We ran EAM (force field) on Co3NiPt4 (space group Im-3m) (remark: without LO-TO splitting) and found that its top optical phonon is 252 cm-1.
When beta-GaN is calculated with rev-vdW-DF2 (remark: without LO-TO splitting), the top optical phonon is 530 cm-1. In experiments on GaN (F-43m), the highest zone-centre phonon is 552 cm⁻¹.
When As2CdO6 (space group #162) (+1% biaxial strain in the (0001) plane) is calculated with DFT-PBEsol (remark: without LO-TO splitting), the top optical phonon is 715 cm-1.
We ran DFT-PBEsol on Si-II (-1% biaxial strain in the (001) plane) (remark: without LO-TO splitting) and found that its top optical phonon is 361 cm-1. In the lab, unstrained Si (diamond, Fd-3m) shows a highest zone-centre phonon of 15.56 THz, or 519 cm⁻¹ (Raman spectroscopy).
We ran PET-MAD-S 1.6 (machine-learned potential) on SbAl2PAs2 (space group Cm) (remark: without LO-TO splitting) and found that its top optical phonon is 420 cm-1.
We ran DFT (LDA) on AsInNSc (space group #156) (remark: without LO-TO splitting) and found that its top optical phonon is 480 cm-1.
When AlCuRh (space group #156) is calculated with MACE-MPA-0 (machine-learned potential) (remark: without LO-TO splitting), the top optical phonon is 318 cm-1.
When Cd2SnTe3 (space group #139) is calculated with PET-MAD-S 1.6 (machine-learned potential) (remark: without LO-TO splitting), the top optical phonon is 119 cm-1.
When CdCoF4 (space group Cmmm) is calculated with DFT-PBEsol (remark: without LO-TO splitting), the top optical phonon is 479 cm-1.
We ran DFT-PBE on AlAsBiIn (space group #25) (on the lattice of InAlAsSb) (remark: without LO-TO splitting) and found that its top optical phonon is 312 cm-1.
We ran DFT-PBE on sulvanite-type Cu3NbS4 (space group #215) (remark: without LO-TO splitting) and found that its top optical phonon is 420 cm-1. Experiment gives it a highest zone-centre phonon of 440 cm⁻¹ (infrared reflectivity).
We ran DFT-PBEsol on cubic BaO3Ti (-0.5% uniaxial strain along [110]) (remark: without LO-TO splitting) and found that its top optical phonon is 471 cm-1. In experiments on unstrained BaO3Ti (P4mm), the highest zone-centre phonon is 519 cm⁻¹ (polycrystal, Raman).